formula & space group & system & method & volume [Å³/atom] & experiment \\
\hline
Si$_5$Ge$_7$ & C2, no. 5 & - & PET-OMat-S (machine-learned potential) & 20.2 & - \\
TaNbSe5 & Amm2 & at 0.5 GPa & PBEsol & 27.4 & - \\
ordered Ge$_{0.25}$Si$_{0.75}$O$_2$ & P2/m, no. 10 & - & PET-MAD-S 1.6+D3(BJ) (machine-learned potential) & 8.1 & - \\
SiC & P63/mmc & at 4 GPa & rev-vdW-DF2 & 13.2 & SiC (R3m) at ambient pressure: volume = 10.34 Å³/atom (diffraction) \\
NaI & Fm-3m & - & PBEsol & 32.7 & volume = 33.90 Å³/atom (diffraction) \\
SrPbTi$_2$O$_6$ & P4mm, no. 99 & - & SevenNet-l3i5 (machine-learned potential) & 12.8 & - \\
ordered CdSe$_{0.5}$Te$_{0.5}$ & P3m1, no. 156 & - & PET-OMAD-S (machine-learned potential) & 31.1 & - \\
ordered Sr$_{0.5}$Ca$_{0.5}$TiO$_3$ & P4/mmm, no. 123 & - & PBE & 12.0 & - \\
SnMo$_3$Se$_2$Te$_6$ & Imm2, no. 44 & - & rVV10 & 26.5 & - \\
AgBiSeTe & R3m, no. 160 & - & PBEsol & 31.8 & - \\
InNa$_3$O$_2$ & Pmmm, no. 47 & - & LDA & 16.3 & - \\
Nd$_2$FeO$_4$ & I4/mmm, no. 139 & - & CHGNet 0.3.0 (machine-learned potential) & 13.7 & - \\
Mo$_6$RuNi & Pm$\bar{3}$, no. 200 & -4.5% axial strain in the [001] direction & PBEsol & 14.3 & - \\
ordered Si$_{0.5}$Ge$_{0.5}$ & C2/c, no. 15 & at 1.5 GPa & GFN1-xTB (tight binding) & 22.7 & - \\
MnMoP2 & P-6m2 & at 3 GPa & r²SCAN & 13.6 & - \\
rock-salt SrTe & - & biaxially strained by +1.6% in the (001) plane & PBEsol & 37.1 & - \\
WSSe & Pm, no. 6 & biaxially strained by -2.4% in the (001) plane & PET-MAD-S 1.6+D3(BJ) (machine-learned potential) & 18.6 & - \\
villiaumite (NaF) & - & +2% axial strain in the [110] direction & vdW-DF-cx & 13.2 & unstrained NaF (Fm-3m): volume = 12.44 Å³/atom (303 K, diffraction) \\
GdOBr & P4/nmm & -2% biaxial strain in the (001) plane & PBE+D3(BJ) & 20.0 & - \\
ordered Ga$_{0.5}$In$_{0.5}$N & P3m1, no. 156 & - & PBE & 14.1 & - \\
La$_2$PdO$_4$ & Cmce, no. 64 & - & PBE & 15.3 & La2PdO4 (I4/mmm): volume = 14.82 Å³/atom (diffraction) \\
ordered Zr$_{0.5}$Ti$_{0.5}$Ge$_{0.5}$Si$_{1.5}$ & C2, no. 5 & - & PBE & 15.9 & - \\
KHgCl3 & Pm-3m & at 1 GPa & PET-MAD-S 1.6 (machine-learned potential) & 28.4 & - \\
ordered WS$_{0.75}$SeTe$_{0.25}$ & P3m1, no. 156 & at 1.5 GPa & r²SCAN+D3(BJ) & 19.5 & - \\
Ge$_2$N$_2$O & Cmc2$_1$, no. 36 & biaxially strained by +1% in the (001) plane & PET-OMAD-S (machine-learned potential) & 14.1 & unstrained Ge2N2O (Cmc21): volume = 13.68 Å³/atom (diffraction) \\
YGaAlN$_3$ & P3m1, no. 156 & - & PBE & 13.5 & - \\
SnGeSi$_{12}$ & R3m, no. 160 & biaxially strained by -0.75% in the (0001) plane & PET-MAD-S 1.6 (machine-learned potential) & 21.0 & - \\
RbSmNiTe3 & Cmcm & - & PBE & 34.7 & - \\
W$_2$MoSi$_6$ & C222, no. 21 & biaxially strained by +1.2% in the (100) plane & r²SCAN & 13.6 & - \\
RhCo3Al10 & P63/mmc & - & PBE & 14.3 & - \\
Pb$_2$ScTaO$_6$ & P4/mmm, no. 123 & at 8 GPa & PBE & 13.2 & - \\
ordered Mg$_{0.25}$Cd$_{0.25}$Zn$_{0.5}$O & P3m1, no. 156 & - & PET-OMat-S (machine-learned potential) & 13.4 & - \\